Computed values

Calculations on HgTe in F-43m with PBEsol0 yield a calculated electronic band gap of 0.50 eV. Experiment gives it a band gap of 0.0 eV (zincblende, 298 K, zero-gap, direct). With PBE, we obtain for Pb2ZrNbO6 in P4/mmm (-2.25% strain along [001], no Poisson relaxation) (remark: doubtful) an elastic strain energy of 7.624 meV/atom. Calculations on cubic barium titanium oxide with r²SCAN yield a calculated electronic band gap of 2.17 eV. Measurements on it find a band gap of 3.41 eV (thermal gap from high-temperature equilibrium conductivity (above 600 C), conductivity minimum vs PO2). Calculations on rocksalt magnesium monosulfide in Fm-3m with PBEsol (remark: without LO-TO splitting) yield a highest-frequency Γ mode without LO–TO splitting of 244 cm^-1. In experiments on it, the highest zone-centre phonon is 240 cm⁻¹ (infrared spectroscopy). Calculations on ordered AlP0.5As0.5 in R3m (at 0.5 gigapascals) with GFN1-xTB (tight binding) yield a cell volume per atom of 21.3 Å³ per atom. Calculations on Nb3B4 in Immm (-1% (001) biaxial strain) with PBE yield a largest Nb–ligand distance in the first coordination shell of 2.600 angstrom and an ε_⊥ (normal to the (001) plane) of 0.560 %. With PBE, we obtain for Y2LuScO6 in P3m1 (P3m1 order with 20% unlike pairs) a cell volume per atom of 12.9 Å³ per atom. Calculations on ZnCoF4 in Cmmm with mBJ yield an electron effective mass m* of 0.59 m_0.